Simulation summary

GeO6Si2 (C2); DFT (PBEsol) (remark: without LO-TO splitting); highest optical phonon frequency at Γ 1098 1/cm
Hg2Te3Zn (C2); DFT (PBEsol) (remark: without LO-TO splitting); highest optical phonon frequency at Γ 198 1/cm
CGaGeV (P3m1); PET-OMat-S (machine-learned potential) (remark: without LO-TO splitting); highest optical phonon frequency at Γ 866 1/cm
S4TiTl2Zn (C2/m); PET-MAD-S 1.6 (machine-learned potential) (remark: without LO-TO splitting); highest optical phonon frequency at Γ 318 1/cm
AgAuTe4 (P2/c), +1.5% uniaxial deformation along [010], cell otherwise fixed; DFT (PBEsol) (remark: without LO-TO splitting); highest optical phonon frequency at Γ 170 1/cm [experiment: unstrained AgAuTe4 (P2/c): highest zone-centre phonon = 158 cm⁻¹ (300 K, polarized Raman)]
ordered BaZr0.5Ti0.5O3 (Fm-3m), under 7.5 GPa pressure; DFT (PBE) (remark: without LO-TO splitting); highest optical phonon frequency at Γ 802 1/cm
CdI2, sheet, -1.5% biaxial strain in its plane; DFT (PBEsol) (remark: without LO-TO splitting); highest optical phonon frequency at Γ 152 1/cm
InGaAlSb3 (Imm2), +4.5% shear strain between [010] and [100]; DFT (PBEsol) (remark: without LO-TO splitting); highest optical phonon frequency at Γ 316 1/cm
CCrHf2N2 (I4/mmm); MACE-MPA-0 (machine-learned potential) (remark: not the ground state; without LO-TO splitting); highest optical phonon frequency at Γ 556 1/cm
HfGeO4 (C2/m), on the lattice of HfTiO4; DFT (PBEsol) (remark: without LO-TO splitting); highest optical phonon frequency at Γ 918 1/cm
ZrAgZnC2 (I-4m2), at 6 GPa; MACE-MPA-0 (machine-learned potential) (remark: without LO-TO splitting); highest optical phonon frequency at Γ 561 1/cm
MgNb (Pm-3m); DFT (PBEsol) (remark: without LO-TO splitting); highest optical phonon frequency at Γ 301 1/cm